Simulation summary

| Compound | Space group | System | Method | Result | observed |
|---|---|---|---|---|---|
| monoclinic palladium nickel silicide (PdNiSi2) | P21/m, #11 | - | DFT (PBE) | near-Fermi-level density of states (DOS, window half-width ≈ 0.2 eV) 0.333 states/eV per atom | - |
| rhombohedral scandium titanium oxide (Sc4Ti3O12) | R-3, #148 | - | DFT (PBE) | computed direct band gap 2.681 eV | - |
| monoclinic LaLuO7Si2 | C2, #5 | - | DFT (r2SCAN) | shortest O–neighbor distance in the first coordination shell 1.619 Å; maximum first-shell O–neighbour separation r_max 1.663 Å | - |
| ZnTe | F-43m | -0.8% uniaxial strain along [001] | bond-order (force field) | cell volume per atom 27.3 Å³/atom | unstrained ZnTe (F-43m): volume 28.22 Å³/atom (diffraction) |
| trigonal gallium aluminum nitride (Ga5AlN6) | P3m1, #156 | (0001) biaxial strain, ε = +0.8% | DFT (PBEsol) | out-of-plane strain ε⊥ for the (0001) orientation -0.390 % | - |
| orthorhombic ordered Sn0.75Si0.25O2 | Cmmm, #65 | Pmmm ordering, 50% unlike pairs | rigid-ion Morse (force field) | total energy with respect to the Immm-ordered phase -15.40 meV per atom | - |
| tetragonal ordered Hf0.5Zr0.5C | P4/mmm, #123 | +0.5% [001] uniaxial strain | DFT (PBE) | cell volume per atom 12.9 Å³/atom | - |
| monoclinic Al2As5Ga4P | Cm, #8 | - | PW91 | mh* (harmonic average over directions) 0.123 m₀ | - |
| Ge2TeSe | R3m | - | DFT (PBE) | cell volume per atom 25.9 Å³/atom | - |
| tetragonal rutile O2V | - | - | DFT (PBEsol) | near-Fermi-level density of states (DOS, window half-width ≈ 0.2 eV) 0.503 states/eV per atom; spin polarization near EF 82.17 %; largest on-site spin moment 0.794 μ_B | - |
| cubic barium hafnium zirconium oxide (Ba2HfZrO6) | Fm-3m, #225 | (001) biaxial strain, ε = -3% | rSCAN | computed Eg 3.85 eV | - |
| rhombohedral GeMgN2 | R3m, #160 | (0001) biaxial strain, ε = +1% | DFT-LDA | cell volume per atom 11.9 Å³/atom | - |